DFT results

DFT-PBE run on Si5C3SnGe [Cm, monoclinic] (remark: doubtful: the cell and its end members may not have kept one structure) finished: energy of mixing from Si5C3Ge2 and Si5C3Sn2 in the Cm structure = 52.18 meV/atom
PBE+D3(BJ) run on InSbSeTe2 [R3m, rhombohedral], two-dimensional (2D) nanosheet, 2-layer slab (remark: doubtful) finished: ionization energy = 4.6 eV
r2SCAN+D3(BJ) run on ordered W0.25Mo0.75S2 [Pmm2, orthorhombic] finished: lattice constant a = 3.169 Å, lattice constant b = 12.34 Å, lattice constant c = 5.490 Å
DFT-PBEsol run on Ag2S (silver sulfide) [Cmcm, orthorhombic], (010) surface plane, d_slab = 13.9 Å finished: computed band gap = 1.1 eV; vs experiment: bulk Ag2S (P21/c): band gap 1.1 eV (approximate)
PBE+D3 run on ordered AlP0.25Sb0.75 [Cm, monoclinic] finished: volume = 27 Å³/atom
DFT (LDA) run on antifluorite potassium hexachloroplatinate(111) slab, d_slab = 11.5 Å finished: ionization energy = 6.6 eV
rSCAN run on ordered Ge4.5Si12.5P [Cm, monoclinic], large pair separation finished: computed widest gap near the Fermi level = 0.347 eV, computed gap between filled and empty levels = 0.000 eV
PBEsol+D3 run on CuPt-ordered InAs0.5Sb0.5(11-20) slab [R3m, rhombohedral], d_slab = 6.7 Å finished: ionization energy = 4.7 eV
rev-vdW-DF2 run on tetragonal iron telluride [P4/nmm, tetragonal] finished: lattice constant a = 3.618 Å, lattice constant c = 6.457 Å, density = 7.207 g/cm³, mean distance to the nearest neighbour = 2.567 Å, mean spacing of the layers = 6.457 Å; vs experiment: a = 3.827, c = 6.293 Å (295 K, powder X-ray diffraction), density 6.8 g/cm³
DFT (LDA) run on CdH2O2 [P-3m1], sheet, 2 layers (remark: doubtful) finished: hole mass (harmonic mean over directions) = 1.090 m_e
MACE-MPA-0 (machine-learned potential) run on lead tin selenide (Pb2SnSe3) [P-3m1, trigonal], (11-20) surface plane, d_slab = 4.3 Å finished: surface energy = 0.1 J/m2
hybrid DFT (HSE06) run on TiSn3S7Se [Cm, monoclinic], two-dimensional (2D) nanosheet, 2-layer slab finished: electron affinity = 5.7 eV
AM05 run on Ge2NPO(010) slab [Cc, monoclinic], d_slab = 12.4 Å (remark: doubtful: it includes the strain energy of another functional's geometry) finished: surface energy = 0.9 J/m2
DFT-PBEsol run on ordered NiGe0.5Si0.5(110) slab [Pmm2, orthorhombic], d_slab = 9.1 Å finished: density of states within about 0.2 eV of the Fermi level = 0.286 states/eV per atom
WC run on Pt3ZnS4O2 [Amm2] (remark: doubtful: it includes the strain energy of another functional's geometry) finished: energy of mixing from Pt3ZnO6 and Pt3ZnS6 in the Cmmm structure = 73.16 meV/atom
DFT (r2SCAN) run on Ti-Ta-Al compound TiTaAl2 [P2/m, monoclinic], Ge_{Al} defect (next to 6 Al, 2 Ta and 4 Ti), 1 of 18 replaced finished: density of states within about 0.4 eV of the Fermi level = 0.784 states/eV per atom